Computed values

cubic BaSrMgMoO6 [F-43m] by DFT (r2SCAN) (remark: without LO-TO splitting) -> highest zone-center phonon 808 cm-1
HfZr2Rh6Ga3 [Immm] by DFT (PBEsol) (remark: without LO-TO splitting) -> highest zone-center phonon 226 cm-1
Ga4Al2As5Sb [P3m1] by DFT (PBEsol) (remark: without LO-TO splitting) -> highest zone-center phonon 364 cm-1
Lu2CrO6 [I-42m], on the lattice of Lu2MoO6 by DFT (r2SCAN) (remark: without LO-TO splitting) -> highest zone-center phonon 947 cm-1
rhombohedral RbBiTe2 [R-3m] by DFT (PBEsol) (remark: without LO-TO splitting) -> highest zone-center phonon 129 cm-1
tetragonal LiBrF4 [I-4] by PET-MAD-S 1.6 (machine-learned potential) (remark: doubtful: it relaxed to a cell whose proportions differ from the given one's by over 8%; without LO-TO splitting) -> highest zone-center phonon 533 cm-1
rhombohedral Ta2Co3Cu [R-3m] by hybrid DFT (HSE06) (remark: without LO-TO splitting) -> highest zone-center phonon 419 cm-1
ferroelectric orthorhombic ZrO2, biaxially strained by +1% in the (010) plane, cell otherwise fixed by DFT (PBEsol) (remark: without LO-TO splitting) -> highest zone-center phonon 701 cm-1 [expt.: unstrained ZrO2 (monoclinic, P21/c): highest zone-centre phonon = 757 cm⁻¹ (highest Raman-active mode, Raman spectroscopy)]
tetragonal MoCo2Al3 [P4/mmm] by DFT (PBEsol) (remark: without LO-TO splitting) -> highest zone-center phonon 402 cm-1
NaCl-type GaTe by DFT (r2SCAN) (remark: without LO-TO splitting) -> highest zone-center phonon 69 cm-1 [expt.: GaTe (monoclinic layered, C2/m): highest zone-centre phonon = 280 cm⁻¹ (300 K, Raman spectroscopy)]
In2Sn [C2/m] by DFT (r2SCAN) (remark: without LO-TO splitting) -> highest zone-center phonon 109 cm-1
cubic TaCo2Al [Fm-3m], -2.25% (001) biaxial strain by DFT (LDA) (remark: doubtful; without LO-TO splitting) -> highest zone-center phonon 344 cm-1
hexagonal InGaSSe [P63mc], [1-100], [0001] shear strain component = +1.5% by rVV10 (remark: without LO-TO splitting) -> highest zone-center phonon 286 cm-1
monoclinic Ag2CdSnS4 [Pm] by DFT (r2SCAN) (remark: without LO-TO splitting) -> highest zone-center phonon 352 cm-1
orthorhombic Rh2CuZn3 [Cmmm] by DFT (PBEsol) (remark: without LO-TO splitting) -> highest zone-center phonon 258 cm-1
tetragonal CsK3H4 [I4/mmm], +0.8% (001) biaxial strain by DFT (PBEsol) (remark: without LO-TO splitting) -> highest zone-center phonon 689 cm-1
tetragonal LaP2O4I [P4/mmm] by DFT (r2SCAN) (remark: doubtful; without LO-TO splitting) -> highest zone-center phonon 500 cm-1
tetragonal RbKPdH2 [I4mm] by PET-OMAD-S (machine-learned potential) (remark: without LO-TO splitting) -> highest zone-center phonon 1668 cm-1
tetragonal Ca3PtO4 [I4/mmm] by DFT (PBEsol) (remark: without LO-TO splitting) -> highest zone-center phonon 733 cm-1
V6CN2 [P312] by hybrid DFT (HSE06) (remark: without LO-TO splitting) -> highest zone-center phonon 738 cm-1
rhombohedral La4Mg3Ga [R-3m], uniaxial strain ∥ [1-100]: +3% by DFT (r2SCAN) (remark: without LO-TO splitting) -> highest zone-center phonon 202 cm-1
HfPt2Se5Te [P3m1], -2.4% biaxial strain in the (0001) plane, other dimensions held by r2SCAN+D3(BJ) (remark: without LO-TO splitting) -> highest zone-center phonon 237 cm-1
tetragonal Zr2CuAl [I4/mmm] by AM05 (remark: without LO-TO splitting) -> highest zone-center phonon 347 cm-1
OsCu5 [Cmmm], on the lattice of OsPt5 by DFT (PBEsol) (remark: without LO-TO splitting) -> highest zone-center phonon 144 cm-1